Simulation summary

AuZn2Zr3 (P4mm); PBEsol; elastic constant C33 141.7 GPa; elastic constant C44 66.04 GPa; Drude plasma energy (mean over directions) 2.877 eV; Drude plasma energy (in the basal plane) 3.330 eV; Drude plasma energy (along c) 1.630 eV; resistivity times mean free path, ρλ (mean over directions) 23.72 10⁻¹⁶ Ω m²
AlAs4Ga4N (R3m); PBEsol; formation energy -0.23 eV/atom
Gd3RbNa2S6 (C2/m); HSE06; lowest optical phonon at the zone centre (negative if imaginary) 73.90 cm⁻¹
Cl4CsKPd (Pmmm); TM; volume 31.9 Å³/atom
AgHgPSe4 (Pc); r2SCAN; volume 25.5 Å³/atom
K2HfBr6 (C2/m); HSE06; calculated smallest direct gap 4.429 eV
Mg2O7Ta2 (Fd-3m); MS1; formation energy -2.74 eV/atom
CdMg2SnTe4 (P2/m); HSE06; formation energy -0.62 eV/atom
FeSi-type AlPt, (111) biaxial strain, ε = +0.8%; HSE06; density of states within about 0.2 eV of the Fermi level 0.157 states/eV per atom; energy relative to the unstrained cell 1.833 meV/atom; mean in-plane stress, positive in tension 2.552 GPa
Br6GePbTl2 (R3); r2SCAN; hole mass (harmonic mean over directions) 0.367 m_e
AgCuHf2 (P4/mmm); PBEsol; density of states within about 0.2 eV of the Fermi level 1.022 states/eV per atom; mean Fermi velocity 4.256 10⁵ m/s; Drude plasma energy (mean over directions) 5.920 eV; Drude plasma energy (in the basal plane) 6.437 eV; Drude plasma energy (along c) 4.721 eV; resistivity times mean free path, ρλ (mean over directions) 7.017 10⁻¹⁶ Ω m²
CdPbSe2 (Pmc2_1); PBEsol (remark: without LO-TO splitting); highest zone-center phonon 190 cm-1
Ag3Au2Mg3 (P-62m); TPSS (remark: doubtful: it includes the strain energy of another functional's geometry); formation energy -0.30 eV/atom
AlInZr6 (Pm-3); PBEsol; formation energy -0.27 eV/atom
CoIrV (P6_3/mmc), (0001) biaxial strain, ε = +1.5%; r2SCAN; volume 12.6 Å³/atom
rock-salt GaN (Fm-3m), +4.5% biaxial strain in the (110) plane; LDA; energy relative to the unstrained cell 59.42 meV/atom; mean in-plane stress, positive in tension 20.85 GPa
HfO6SnZn2 (R3); rev-vdW-DF2 (remark: doubtful: it includes the strain energy of another functional's geometry); formation energy -2.22 eV/atom
PtRuW2 (I4/mmm); r2SCAN; formation energy -0.16 eV/atom
Al2Au2BaMg (P-3m1); PBEsol; volume 22.7 Å³/atom
Al2InO6Y (R-3); SevenNet-l3i5 (machine-learned potential); shear modulus (Hill average) 63.70 GPa; Young's modulus (Hill average) 164.1 GPa; elastic constant C11 278.9 GPa; elastic constant C12 105.8 GPa; elastic constant C13 59.25 GPa; elastic constant C33 189.5 GPa
GaSSeTl (C2/m), -1.5% [100] uniaxial strain; r²SCAN+rVV10 (remark: without LO-TO splitting); highest zone-center phonon 319 cm-1
GaN6Sc4Y (P-3m1), with the lattice vectors of YSc4InN6; HSE06; calculated smallest direct gap 2.245 eV
chalcopyrite AgAlS2 (I-42d), -1.2% biaxial strain in the (001) plane; PBEsol+D3(BJ); energy relative to the unstrained cell 1.152 meV/atom; mean in-plane stress, positive in tension -0.769 GPa
AlCu4Ta (F-43m); SevenNet-l3i5 (machine-learned potential); shear modulus (Hill average) 41.54 GPa; Young's modulus (Hill average) 113.9 GPa; elastic constant C11 183.1 GPa; elastic constant C12 128.6 GPa; elastic constant C44 55.12 GPa; Poisson's ratio (Hill average) 0.371
CdCuGaS3 (Cm), (001) biaxial strain, ε = +1.5%; HSE06; volume 21.3 Å³/atom
MgAgCl3 (R-3), +1.5% biaxial strain in the (0001) plane; HSE06+BSE; binding energy of the lowest direct exciton 0.639 eV; energy of the lowest bright exciton 4.052 eV; refractive index at 589 nm with excitons 1.947
AsAuKNa (Ama2); PBEsol (remark: doubtful); static dielectric constant 18.2
O8PbSiSn2 (Cmmm); HSE06; calculated smallest direct gap 1.909 eV
mercury selenide (P3_221), -1.5% [1-100] uniaxial strain; HSE06 (remark: without LO-TO splitting); highest zone-center phonon 238 cm-1 [experiment: unstrained HgSe (F-43m): highest zone-centre phonon 132 cm⁻¹ (far-infrared reflectivity)]
Mg3Zn2Se5 (I-4m2); HSE06; lowest optical phonon at the zone centre (negative if imaginary) 50.79 cm⁻¹
Cu2Sb-type manganese aluminum germanide (P4/nmm), (110) biaxial strain, ε = -1%; MACE-MPA-0 (machine-learned potential); energy relative to the unstrained cell 2.224 meV/atom; mean in-plane stress, positive in tension -2.468 GPa
sodium cadmium phosphate (I-4); PBEsol; lowest optical phonon at the zone centre (negative if imaginary) 102.3 cm⁻¹; mean electronic relative permittivity 2.603; long-wavelength refractive index (mean over directions) 1.613; birefringence (extraordinary less ordinary index) 0.004